B2 RhTi [Pm-3m, #221] was studied in AM05, where its volume equals 14.5 Å³/atom. Experimentally, RhTi (P4/mmm) has a volume of 14.95 Å³/atom (diffraction).
Within DFT-PBEsol, GeHfO8Zr2 [P-4m2, #115] (P = 12 GPa) is found to have a volume of 10.2 Å³/atom.
Within DFT-PBEsol, Al6Cu2Ru [P-3m1, #164] is found to have a volume of 16.1 Å³/atom.
alpha-magnesium metal was studied in EAM (force field), where its volume equals 23.1 Å³/atom. Measurements on it find a volume of 23.24 Å³/atom (diffraction).
ordered InSb0.5As0.5 [P-4m2, #115] was studied in DFT-PBE, where its volume equals 32.7 Å³/atom.
Mg5HgSTe2Se3 [Cm] (+1.2% biaxial strain in the (100) plane) was studied in PET-MAD-S 1.6 (machine-learned potential), where its volume equals 28.8 Å³/atom.
Mg2SSe [P-4m2] was studied in DFT-PBE, where its volume equals 24.9 Å³/atom.
Within DFT-PBE, stannic oxide [P42/nmc, #137] is found to have a volume of 12.1 Å³/atom. When SnO2 (P42/mnm) is measured, the volume is 11.91 Å³/atom (diffraction).
Within SCAN, O6PbSrZr2 [P4/mmm, #123] is found to have a volume of 14.3 Å³/atom.
Zr3Ag4Ge2 [P-62m] (-3% biaxial strain in the (0001) plane) was studied in DFT-PBE, where its volume equals 18.5 Å³/atom.
Within DFT-PBEsol, C5GeSi5Sn [R3, #146] ((0001) in-plane biaxial strain of +2%) is found to have a volume of 13.3 Å³/atom.
BaO2STi [P4/mmm, #123] was studied in DFT-PBEsol, where its volume equals 15.9 Å³/atom.